PBEsol run on Ni3Cu2Zn3 [Immm], +1.5% biaxial strain in the (001) plane finished: cell volume per atom = 11.7 A^3/atom
MACE-MPA-0 (machine-learned potential) run on Co5Ir [No. 123] finished: cell volume per atom = 11.6 A^3/atom
PET-OMat-S (machine-learned potential) run on Sr2Mn2CP2 [No. 12] finished: cell volume per atom = 17.9 A^3/atom
PBEsol run on Hg2Be2SeTe3 [No. 156], ε_biax = +0.8% in the (10-10) plane finished: cell volume per atom = 26.9 A^3/atom
r2SCAN run on SrLaVO4 [No. 65] finished: cell volume per atom = 13.5 A^3/atom
Stillinger-Weber (force field) run on Cd3Hg2S3Te2 [I-4m2], -1.2% uniaxial strain along [001] finished: cell volume per atom = 28.1 A^3/atom
PET-OMat-S (machine-learned potential) run on Na3PuO4 [Fmmm], +1.2% biaxial strain in the (001) plane finished: cell volume per atom = 13.8 A^3/atom; vs expt.: unstrained Na3PuO4 (Fmmm): volume = 13.32 Å³/atom (298 K, diffraction)
HISS run on Ga4AlInN6 [No. 65], -0.8% uniaxial strain parallel to [001] finished: cell volume per atom = 9.5 A^3/atom
rVV10 run on C4H6Se [No. 15] finished: cell volume per atom = 10.8 A^3/atom
r2SCAN run on Ni3C (nickel carbide) [No. 182] finished: cell volume per atom = 9.6 A^3/atom
PET-OMat-S (machine-learned potential) run on BiOF (bismuth oxide fluoride) [No. 166] finished: cell volume per atom = 15.9 A^3/atom; vs expt.: BiOF (P4/nmm): volume = 14.66 Å³/atom (diffraction)
SevenNet-l3i5+D3(BJ) (machine-learned potential) run on In2Al3P5 [R3m], +0.75% biaxial strain in the (10-10) plane finished: cell volume per atom = 22.3 A^3/atom
HSE06 run on CdGa4Sb4Se [No. 160], ε_biax = +1.6% in the (0001) plane finished: cell volume per atom = 29.6 A^3/atom
HSE06 run on Pt3Cu2 [No. 166] finished: cell volume per atom = 14.0 A^3/atom
HSE06+D3 run on BSe [R-3m], at 4 GPa finished: cell volume per atom = 14.8 A^3/atom
PET-OMat-S (machine-learned potential) run on MnFeIr2Co2Pb2 [No. 115] finished: cell volume per atom = 15.7 A^3/atom
PBEsol run on TiVNiSi3 [No. 38] finished: cell volume per atom = 12.7 A^3/atom
LAK run on hexagonal titanium diboride finished: cell volume per atom = 8.7 A^3/atom; vs expt.: volume = 8.55 Å³/atom (diffraction)
PBEsol run on SrHg4Ge3 [No. 123] finished: cell volume per atom = 23.7 A^3/atom
PBEsol run on Ti2SiGe [No. 12], ε_biax = -0.5% in the (100) plane finished: cell volume per atom = 14.8 A^3/atom
PBEsol run on YPd2Sn2 [No. 139] finished: cell volume per atom = 21.4 A^3/atom
vdW-DF2 run on Ga2SnTe [No. 122] finished: cell volume per atom = 34.9 A^3/atom
PET-MAD-S 1.6 (machine-learned potential) run on Zn2Hg2SSe3 [No. 156] finished: cell volume per atom = 25.2 A^3/atom
HSE06 run on Ni5Al [No. 59] (remark: doubtful) finished: cell volume per atom = 11.2 A^3/atom
r2SCAN run on orthorhombic dichromium boride, ε_biax = +3.6% in the (001) plane finished: cell volume per atom = 9.7 A^3/atom; vs expt.: unstrained Cr2B (I4/mcm): volume = 9.67 Å³/atom (diffraction)
r2SCAN+rVV10 run on Ru2Pt7 [P-31m] finished: cell volume per atom = 14.7 A^3/atom
PBE run on Mn5CuBi3 [P63/mcm] finished: cell volume per atom = 18.5 A^3/atom
r2SCAN run on MnCo7 [No. 187] (remark: doubtful) finished: cell volume per atom = 11.1 A^3/atom
rev-vdW-DF2 run on C2HgN2 [No. 122], at p = 6 GPa finished: cell volume per atom = 15.9 A^3/atom; vs expt.: C2HgN2 (I-42d) at ambient pressure: volume = 20.64 Å³/atom (diffraction)
PBEsol run on Cr2Ni3 [No. 139] finished: cell volume per atom = 10.6 A^3/atom
PBEsol run on In2Ga2PAs3 [No. 216] finished: cell volume per atom = 24.8 A^3/atom
optPBE-vdW run on TaW3Se8 [No. 25] finished: cell volume per atom = 22.1 A^3/atom